Q: What does SevenNet-l3i5 (machine-learned potential) give for MgCu2 (space group Fd-3m) (at 10 GPa) (remark: without LO-TO splitting)?
A: The ω_max(Γ) is 371 1/cm.

Q: What does PBE+D3(BJ) give for MoMnP2Br2 (space group P-6m2) (on the lattice of MoReP2Br2)?
A: The mean NN distance is 2.457 Å and the average Mn-site bond length (6 nearest neighbors) is 2.267 Å.

Q: What does AM05 give for HfVN2 (space group P4/mmm)?
A: The mean density of states in a window of roughly ±0.2 eV centred on EF is 0.726 states/eV per atom and the mean magnitude of the group velocity on the Fermi surface is 4.407 10⁵ m/s.

Q: What does LDA give for tetragonal magnesium metagermanate (space group I4/mcm, No. 140) (at 2.5 GPa)?
A: The electron band mass is 0.31 m₀.

Q: What does PBE give for tetragonal CaO₆PbSn₂ (space group P4mm, No. 99) (remark: doubtful)?
A: The mh* (harmonic average over directions) is 1.515 m₀.

Task: estimate the PBEsol+D3 result for InBNP (space group P3m1).
Answer: mean density of states in a window of roughly ±0.2 eV centred on EF 0.225 states/eV per atom

Q: What does LDA give for CaF2-type nickel disilicide?
A: The volume per atom is 12.8 Å3/atom.
When it is measured, the volume is 13.17 Å³/atom (diffraction).

Task: estimate the PBE result for In4O4SeTe (space group C2/m).
Answer: theoretical band gap Eg 0.00 eV